Computed values

With BEEF-vdW, we obtain for NbCu2 intermetallic [I4/mmm] (remark: without LO-TO splitting) a highest Γ-point phonon frequency of 210 cm⁻¹.

Calculations on the scandium nitride ScN [P-6m2] with LDA (remark: without LO-TO splitting) yield a highest Γ-point phonon frequency of 346 cm⁻¹. Experimentally, ScN (Fm-3m) has a highest zone-centre phonon of 340.7 cm⁻¹ (film, spectroscopic ellipsometry).

With r²SCAN, we obtain for stannite SnHgCu2Se4 ([001]–[110] shear strain: +3%) (remark: without LO-TO splitting) a highest Γ-point phonon frequency of 229 cm⁻¹.

With GGA-PBEsol, we obtain for the cadmium zinc sulfide CdZn3S4 [R3m] (remark: without LO-TO splitting) a highest Γ-point phonon frequency of 341 cm⁻¹.

Calculations on Ru4RhPt intermetallic [P-6m2] with GGA-PBEsol (remark: without LO-TO splitting) yield a highest Γ-point phonon frequency of 277 cm⁻¹.

With r2SCAN+D3(BJ), we obtain for SrGa2O4 [P21] (remark: without LO-TO splitting) a highest Γ-point phonon frequency of 798 cm⁻¹.

With GGA-PBEsol, we obtain for Hg4Cd2STe5 [P3m1] ([1-100] axis strained uniaxially by +1%) (remark: without LO-TO splitting) a highest Γ-point phonon frequency of 260 cm⁻¹.

With HSE, we obtain for Cu2MgSiSeTe3 [Cm] (+0.75% equibiaxial strain in (001)) (remark: without LO-TO splitting) a highest Γ-point phonon frequency of 383 cm⁻¹.

Calculations on K2CdSnS3Se [Cm] with PET-MAD-S 1.6 (machine-learned potential) (remark: without LO-TO splitting) yield a highest Γ-point phonon frequency of 341 cm⁻¹.

Calculations on Sn2Si7C [R3m] (+1.5% equibiaxial strain in (0001), other strain components zero) with GGA-PBEsol (remark: without LO-TO splitting) yield a highest Γ-point phonon frequency of 708 cm⁻¹.

With PET-OMAD-S (machine-learned potential), we obtain for Sc2PSe [P4/mmm] (remark: without LO-TO splitting) a highest Γ-point phonon frequency of 315 cm⁻¹.

Calculations on hcp Ni ([1-100]–[11-20] shear strain: +1.5%) with GGA-PBEsol (remark: without LO-TO splitting) yield a highest Γ-point phonon frequency of 307 cm⁻¹.

With PET-OMAD-S (machine-learned potential), we obtain for MgGaAl intermetallic [Imma] (remark: without LO-TO splitting) a highest Γ-point phonon frequency of 384 cm⁻¹.

With GGA-PBEsol, we obtain for CsPb2F5 [I4/mmm] (remark: without LO-TO splitting) a highest Γ-point phonon frequency of 314 cm⁻¹.

With r²SCAN, we obtain for Sc2CuPd [Fm-3m] (on the lattice of Sc2PtPd) (remark: without LO-TO splitting) a highest Γ-point phonon frequency of 237 cm⁻¹.

With r²SCAN, we obtain for the molybdenum nitride Mo4N3 [I4/mmm] (remark: without LO-TO splitting) a highest Γ-point phonon frequency of 596 cm⁻¹.

Calculations on LaCu2Ga3 [P6/mmm] (+1.6% biaxial strain in the (10-10) plane) with PET-OMat-S (machine-learned potential) (remark: without LO-TO splitting) yield a highest Γ-point phonon frequency of 224 cm⁻¹.

Calculations on the barium lead fluoride Ba2PbF6 [Immm] with GGA-PBEsol (remark: without LO-TO splitting) yield a highest Γ-point phonon frequency of 308 cm⁻¹.

With r²SCAN, we obtain for BeMgGe2P4 [I-4] (-3.6% equibiaxial strain in (001)) (remark: without LO-TO splitting) a highest Γ-point phonon frequency of 570 cm⁻¹.

Calculations on the copper oxide CuO [F-43m] (+2.4% [110] uniaxial strain, lateral dimensions fixed) with r²SCAN (remark: without LO-TO splitting) yield a highest Γ-point phonon frequency of 305 cm⁻¹. In the lab, unstrained CuO (monoclinic (tenorite), C2/c) shows a highest zone-centre phonon of 625 cm⁻¹ (powder, 300 K, Raman spectroscopy).

With r²SCAN, we obtain for Tl2ZrF6 [P-3m1] (remark: without LO-TO splitting) a highest Γ-point phonon frequency of 569 cm⁻¹.

Calculations on the barium rhodium oxide Ba3RhO6 [C2/m] with MACE-MPA-0 (machine-learned potential) (remark: not the ground state; without LO-TO splitting) yield a highest Γ-point phonon frequency of 580 cm⁻¹.

Calculations on the cesium indium sulfide CsInS2 [I4/mcm] with GGA-PBEsol (remark: without LO-TO splitting) yield a highest Γ-point phonon frequency of 326 cm⁻¹.

Calculations on the magnesium gallium tin nitride MgGa2SnN4 [Pmm2] with HISS (remark: without LO-TO splitting) yield a highest Γ-point phonon frequency of 754 cm⁻¹.

With revPBE0, we obtain for the barium hafnium oxide Ba3Hf2O7 [I4/mmm] (remark: without LO-TO splitting) a highest Γ-point phonon frequency of 668 cm⁻¹.

Calculations on KNa2Bi intermetallic [Fm-3m] with GGA-PBEsol (remark: without LO-TO splitting) yield a highest Γ-point phonon frequency of 147 cm⁻¹.

Calculations on GaAl2B2N5 [Imm2] with GGA-PBEsol (remark: without LO-TO splitting) yield a highest Γ-point phonon frequency of 983 cm⁻¹.

With GGA-PBEsol, we obtain for D022 Al3Nb (-1.6% equibiaxial strain in (110)) (remark: without LO-TO splitting) a highest Γ-point phonon frequency of 389 cm⁻¹.

Calculations on Sc2YLi3S3Te3 [P31m] (-0.8% equibiaxial strain in (10-10)) with GGA-PBEsol (remark: without LO-TO splitting) yield a highest Γ-point phonon frequency of 401 cm⁻¹.

With PET-MAD-S 1.6 (machine-learned potential), we obtain for RhPdCuAl intermetallic [F-43m] (P = 3 GPa) (remark: without LO-TO splitting) a highest Γ-point phonon frequency of 291 cm⁻¹.

With PET-OMAD-S (machine-learned potential), we obtain for SnCd2S2Te [P3m1] (remark: without LO-TO splitting) a highest Γ-point phonon frequency of 271 cm⁻¹.

With GGA-PBEsol, we obtain for zircon-type LuVO4 [I41/amd] (+2.4% biaxial strain in the (001) plane, other dimensions held) (remark: without LO-TO splitting) a highest Γ-point phonon frequency of 870 cm⁻¹. In the lab, unstrained LuVO4 (I41/amd) shows a highest zone-centre phonon of 901 cm⁻¹ (Raman).